Ir2MoZrSi2 in Pmc2_1, at 4 GPa | DFT (r2SCAN) | a: 3.831 Å | unit-cell parameter b: 7.244 Å | lattice parameter c: 6.406 Å | volumetric mass density: 11.72 g/cm3 | nearest-neighbor distance averaged over all atoms: 2.472 Å | minimum first-shell distance around Zr: 2.715 Å
Ba2CuTeO6 in I4/mmm | DFT (PBEsol) (remark: doubtful) | spin polarization ratio near the Fermi energy: -32.88 %
ordered In0.5Al0.5P in P-4m2, -2% uniaxial strain along [001] | B3PW91 | calculated minimum direct band gap: 2.954 eV [expt.: In0.5Al0.5P (zincblende random alloy, F-43m): smallest direct gap 2.6 eV (film, low-temperature optical absorption)]
Ti2TaWCo8 in R3m | EAM (force field) | V/N: 13 Å³ per atom
CrCoGe2 in P2_1 | vdW-DF2 | density of states within about 0.2 eV of the Fermi energy: 0.698 states/eV per atom | spin polarization ratio near the Fermi energy: -10.82 % | largest atomic spin magnetic moment: 0.959 Bohr magnetons
WNiSr2O6 in P4/mbm | SCAN (remark: doubtful: the average over energy may be far from the value at the Fermi level itself, and can even change the other way) | density of states within about 0.4 eV of the Fermi energy: 0.084 states/eV per atom
RbInClBr in P4mm | MACE-MPA-0 (machine-learned potential) (remark: without LO-TO splitting) | maximum zone-center phonon frequency (no LO-TO splitting): 112 cm-1
hexagonal CrSi2, -1.2% uniaxial strain along [0001] | HSEsol | calculated energy gap: 1.3 eV [expt.: unstrained CrSi2 (C40, P6222): band gap 0.35 eV (thermal gap, resistivity and Hall effect)]
NbTiHf2N4 in R3m, +1% biaxial strain in the (0001) plane | DFT (PBEsol) | a: 3.139 Å | lattice parameter c: 30.20 Å | volumetric mass density: 10.71 g/cm3 | nearest-neighbor distance averaged over all atoms: 2.191 Å | minimum first-shell distance around Nb: 2.207 Å | maximum first-shell bond length around niobium: 2.225 Å
SnScSe2I in I-4m2 | revPBE (remark: doubtful) | directionally averaged hole effective mass (harmonic mean): 0.473 m0
Mo3NbS7Se in P3m1, at 8 GPa | PBE+D3(BJ) | volume strain εV: -9.725 %
Th2P2SeS in P2_1/m, at 2 GPa | DFT (r2SCAN) | V/N: 22 Å³ per atom
Ga2Al2NP3 in P1 | DFT (PBE) | V/N: 18 Å³ per atom
LiBiSe2 in P4mm | DFT (PBEsol) | volumetric mass density: 6.383 g/cm3 | nearest-neighbor distance averaged over all atoms: 2.686 Å | a: 4.086 Å | lattice parameter c: 5.826 Å | ⟨d⟩ from the Bi site to its 3 NNs: 2.821 Å
Ni3CoHf6Si6 in Cm, +0.75% biaxial strain in the (001) plane | DFT (PBEsol) | a: 9.855 Å | unit-cell parameter b: 3.831 Å | lattice parameter c: 12.70 Å | volumetric mass density: 10.22 g/cm3 | nearest-neighbor distance averaged over all atoms: 2.436 Å | minimum first-shell distance around Si: 2.253 Å
Sc2GaAlN4 in Cm, -4.5% biaxial strain in the (001) plane | CHGNet 0.3.0 (machine-learned potential) | V/N: 10 Å³ per atom